Simulation summary

Within r2SCANh, Ca$_3$CdO$_4$ (Cmmm) is found to have a theoretical smallest direct band-gap energy E$_g$,dir of 4.41 eV, a density ρ of 4.57 g cm⁻³ and a formation energy ΔE$_{cp}$ relative to the most competing phases of 1 meV per atom.
Within HSE06, MgCr$_2$Se$_4$ (Fd$\bar{3}$m) is found to have a theoretical smallest direct band-gap energy E$_g$,dir of 2.11 eV and a bandgap calculated with spin–orbit coupling (SOC) of 1.42 eV.
Within HSE06+D3, PbS$_2$ (P6$_3$mc) is found to have a theoretical smallest direct band-gap energy E$_g$,dir of 1.02 eV, a density ρ of 6.57 g cm⁻³ and a formation energy ΔE$_{cp}$ relative to the most competing phases of 392 meV per atom.
BeAl$_2$SiN$_4$ (I$\bar{4}$) was studied in HSE06, where its theoretical smallest direct band-gap energy E$_g$,dir equals 4.68 eV and its density ρ equals 3.28 g cm⁻³.
Within HSE06, Ca$_2$LaAgF$_8$ (P4/mmm) is found to have a theoretical smallest direct band-gap energy E$_g$,dir of 5.61 eV.
Al$_2$Mo$_3$O$_{12}$ (Pbcn) was studied in HSE06, where its theoretical smallest direct band-gap energy E$_g$,dir equals 5.34 eV.
Within HSE06, K3NbO4 (I-42m) is found to have a theoretical smallest direct band-gap energy E$_g$,dir of 5.10 eV, a bandgap calculated with spin–orbit coupling (SOC) of 5.06 eV, a density ρ of 2.61 g cm⁻³ and a formation energy ΔE$_{cp}$ relative to the most competing phases of 24 meV per atom.
Within HSE06, Mn$_4$O$_7$ (P$\bar{1}$) is found to have a theoretical smallest direct band-gap energy E$_g$,dir of 2.39 eV.
Within HSE06, Ba3OTe2 (P4/nmm) is found to have a theoretical smallest direct band-gap energy E$_g$,dir of 2.50 eV.
Within HSE06, Gd$_4$Mo$_4$O$_{11}$ (Pbam) is found to have a theoretical smallest direct band-gap energy E$_g$,dir of 0.75 eV.
In experiments on ZnIn2Te4 (I-4), the smallest direct gap is 1.87 eV (reflectivity). ZnIn2Te4 (I-4) was studied in HSE06, where its theoretical smallest direct band-gap energy E$_g$,dir equals 1.69 eV.
Within HSE06, CaCdZn2Se4 (I-42m) is found to have a theoretical smallest direct band-gap energy E$_g$,dir of 2.41 eV.
Within HSEsol, ordered CdSn$_{0.5}$Ge$_{0.5}$P$_2$ (I$\bar{4}$) is found to have a theoretical smallest direct band-gap energy E$_g$,dir of 1.48 eV, a bandgap calculated with spin–orbit coupling (SOC) of 1.47 eV, a density ρ of 4.81 g cm⁻³ and a formation energy ΔE$_{cp}$ relative to the most competing phases of 4 meV per atom.
Within HSE06, α-ZnP$_2$O$_6$ (C2/c) is found to have a theoretical smallest direct band-gap energy E$_g$,dir of 7.13 eV.
Within r2SCAN, Rb2Li2SiO4 (P-1) is found to have a theoretical smallest direct band-gap energy E$_g$,dir of 4.88 eV.
Measurements on ZrO2 (P21/c) find a band gap of 5.5 eV. Measurements on ZrO2 (monoclinic, P21/c) find a smallest direct gap of 5.3 eV (electron energy loss spectroscopy). Within HSE06, ferroelectric orthorhombic ZrO$_2$ is found to have a theoretical smallest direct band-gap energy E$_g$,dir of 5.64 eV and a bandgap calculated with spin–orbit coupling (SOC) of 5.49 eV.
MgInAlS$_4$ (I$\bar{4}$) was studied in HSE06, where its theoretical smallest direct band-gap energy E$_g$,dir equals 3.77 eV.
Within HSE06, Mg$_3$Se$_2$S (Cc) is found to have a theoretical smallest direct band-gap energy E$_g$,dir of 3.80 eV, a bandgap calculated with spin–orbit coupling (SOC) of 3.70 eV, a density ρ of 2.90 g cm⁻³ and a formation energy ΔE$_{cp}$ relative to the most competing phases of 15 meV per atom.
stannite-type CuZn$_2$GaS$_4$ was studied in HSE06, where its theoretical smallest direct band-gap energy E$_g$,dir equals 2.58 eV, its density ρ equals 4.18 g cm⁻³ and its formation energy ΔE$_{cp}$ relative to the most competing phases equals 2 meV per atom.
ZnAlAsS (Pmn2$_1$) was studied in HSE06, where its theoretical smallest direct band-gap energy E$_g$,dir equals 2.59 eV.
Within HSE06, In$_2$GeS (I$\bar{4}$2d) is found to have a theoretical smallest direct band-gap energy E$_g$,dir of 0.69 eV.
Tl8S3Cl2 (C2/m) was studied in HSE06, where its theoretical smallest direct band-gap energy E$_g$,dir equals 1.18 eV.
Within HSE06, CuGaSiSe4 (I-4) is found to have a theoretical smallest direct band-gap energy E$_g$,dir of 2.64 eV.
Within HSE06, Ba$_2$Lu$_2$O$_5$ (Ima2) is found to have a theoretical smallest direct band-gap energy E$_g$,dir of 3.80 eV and a bandgap calculated with spin–orbit coupling (SOC) of 3.75 eV.
Measurements on Ca2ZnN2 (I4/mmm) find a smallest direct gap of 1.9 eV (crystalline Ca2ZnN2, powder). Within HSE06, Ca$_2$ZnN$_2$ (I4/mmm) is found to have a theoretical smallest direct band-gap energy E$_g$,dir of 1.95 eV, a density ρ of 3.59 g cm⁻³ and a formation energy ΔE$_{cp}$ relative to the most competing phases of -97 meV per atom.
BaY$_2$(SeO$_3$)$_4$ (P$\bar{1}$) was studied in r2SCANh, where its theoretical smallest direct band-gap energy E$_g$,dir equals 5.65 eV, its density ρ equals 4.12 g cm⁻³ and its formation energy ΔE$_{cp}$ relative to the most competing phases equals 29 meV per atom.
CuGePS (R3m) was studied in HSE06, where its theoretical smallest direct band-gap energy E$_g$,dir equals 0.76 eV and its bandgap calculated with spin–orbit coupling (SOC) equals 0.63 eV.
Be2SnGeAs4 (I-4) was studied in HSE06, where its theoretical smallest direct band-gap energy E$_g$,dir equals 1.61 eV.
Within HSE06, As2S2O9 (P21/c) is found to have a theoretical smallest direct band-gap energy E$_g$,dir of 6.03 eV.
AgCuZnGeTe$_4$ (I$\bar{4}$) was studied in HSE06, where its theoretical smallest direct band-gap energy E$_g$,dir equals 0.42 eV, its bandgap calculated with spin–orbit coupling (SOC) equals 0.19 eV, its density ρ equals 5.84 g cm⁻³ and its formation energy ΔE$_{cp}$ relative to the most competing phases equals 20 meV per atom.
ilmenite-type ZnGeO$_3$ was studied in HSE06, where its theoretical smallest direct band-gap energy E$_g$,dir equals 4.68 eV.
As measured, NaNbO3 (Pbcm) has a smallest direct gap of 4.45 eV (295 K, spectroscopic ellipsometry) and a band gap of 3.4 eV (approximate typical value). As measured, NaNbO3 (natroniobite) has a density of 4.4 g/cm³ (natural mineral, specific gravity). NaNbO$_3$ (R$\bar{3}$c) was studied in B3LYP, where its theoretical smallest direct band-gap energy E$_g$,dir equals 3.73 eV, its bandgap calculated with spin–orbit coupling (SOC) equals 3.67 eV, its density ρ equals 4.53 g cm⁻³ and its formation energy ΔE$_{cp}$ relative to the most competing phases equals 20 meV per atom.